Compound & Method & Volume [Å³ per atom] & observed \\
\hline
orthorhombic MoO3 & DFT (PBEsol) & 13.8 & volume 12.69 Å³/atom (diffraction) \\